Calculated properties

Formula  Symmetry  Case  Functional  Result  experiment
Li16Cu5Al11  F-43m  wavelength: 633, thickness: 10  GGA-PBEsol  a* (CIE 1976 L*a*b*) 4; b* value -23; chroma C* 24; integrated solar absorptance A_sol of an optically flat surface 30 %; T_vis (daylight, 10 nm thick film) 51 %; width of the hyperbolic energy window 0.00 eV  -
Pb3LaTiNb3O14  P1  -  r²SCAN with independent particles and HSE06's gap  Abbe number 13.4; spread of the absorption onset energy E_onset between polarisations 0.13 eV; independent-particle electronic dielectric constant 5.70; photovoltaic efficiency limit for an absorber thickness of 500 nm 4.7 %; optical absorption coefficient α at 589 nm 0.00 per μm  -
Pb2In4Cd2Mn  C2/m, no. 12  -  r²SCAN  incompressibility 45 GPa  -
bixbyite Sc2O3  -  -  r²SCANh  computed lowest direct bandgap 5.40 eV; density 3.87 g/cc; decomposition energy ΔEd (compound minus competing phases) -958 meV per atom  optical gap = 5.65 eV (polycrystal, Tauc analysis of the UV absorption edge), density = 3.864 g/cm³ (cubic, 298 K)
Si11As4  C2/m, no. 12  -  HSE  computed lowest direct bandgap 0.97 eV  -
InGa3N4  Pmn21  -  an optimally tuned hybrid (PBE-based)  tuned short-range exact-exchange mixing parameter 19.6 %; second central moment of the Wannier function used in the tuning procedure 2.08 Å²  -
chalcopyrite ZnGeSb2  -  -  HSE06+D3  computed lowest direct bandgap 0.79 eV; computed band-gap energy (incl. SOC) 0.50 eV; density 5.81 g/cc; decomposition energy ΔEd (compound minus competing phases) 35 meV per atom  -
(100) Na4EuC3N6 surface  Im-3m, no. 229  -  r²SCAN  vacuum work function 1.9 eV  -
CePbN  P4/nmm, no. 129  -  r²SCAN  net magnetization 0.0 μB/atom  -
(10-13) Si2Te3 surface  P-31m, no. 162  -  r²SCAN+rVV10  vacuum work function 4.5 eV  -
Be2SiCN4  I-42m, no. 121  -  DD-r²SCANH  computed VBM–CBM gap 5.2 eV  -
WMg6O8  Cmmm, no. 65  -  an independent-particle absorption spectrum (r²SCAN, shifted to G0W0's gap)  computed blueshift of the optical absorption onset from the electronic band gap 0.43 eV; birefringence at 589 nm 0.363; n at 589 nm 1.94  -
MgAgF5  Imma, no. 74  -  HSE  birefringence Δn (λ = 193 nm, HSE06 bands) 0.434  -
BiScS3  R3m  -  vdW-DF-cx  cell volume per atom 23 A^3/atom  -
Hf3CoRh2Bi3  I-4m2  (116) surface, no spin  r²SCAN  vacuum work function 4.0 eV  -
ordered Mg0.375Zn0.625O  Pmn2_1, no. 31  -  HSE  E_f -2.0 eV/atom  -
Ca3As2O6  P2_1/c, no. 14  -  r²SCAN  density 3.59 g/cc; decomposition energy ΔEd (compound minus competing phases) -9 meV per atom; energy of cohesion 5.10 eV/atom  -
SnAl3KP4  P3m1, no. 156  -  Boltzmann equation in r²SCAN+rVV10  wave-like tunneling fraction of the lattice thermal conductivity at 300 K from the Boltzmann transport equation with r2SCAN 1.81 %; maximum-to-minimum directional phonon thermal conductivity ratio at 300 K from vdW-corrected r²SCAN 13.4; vdW-corrected r2SCAN phonon thermal conductivity κph in the direction of poorest heat conduction at 300 K 1.14 W/m-K; mean fractional phonon linewidth ⟨Γ/ω⟩ at T = 300 K from vdW-corrected r²SCAN 0.6 %; average lattice thermal conductivity at 300 K from the Boltzmann transport equation with r2SCAN 10.55 W/m-K  -
PrRbSe4  I4/mcm, no. 140  -  r²SCAN+rVV10  E_f -1.4 eV/atom  -
GaIn3Cu6Lu2O12  P-31m, no. 162  -  r²SCAN+U  incompressibility 141 GPa  -
TaSn3Nd3PbO14  C2/c, no. 15  -  r²SCAN  largest principal value of the r2SCAN BTE lattice thermal conductivity tensor at 300 K 1.78 W/m-K  -
Ag2Mo3O9  P-3m1  -  r²SCAN  density 6.26 g/cc; decomposition energy ΔEd (compound minus competing phases) 99 meV per atom; energy of cohesion 5.12 eV/atom; N(EF) 0.19 per eV per atom  -
TaAgTe2  P6_3mc, no. 186  -  r²SCAN+rVV10  shear modulus 31 GPa; Young's modulus 82 GPa  -
CuAgO2  I4_1/a, no. 88  temperature: 600, bands: hse06, carriers: holes, doping: 19  strained cells' stresses (r²SCAN)  longitudinal elastic constant supplied to AMSET 150 GPa  -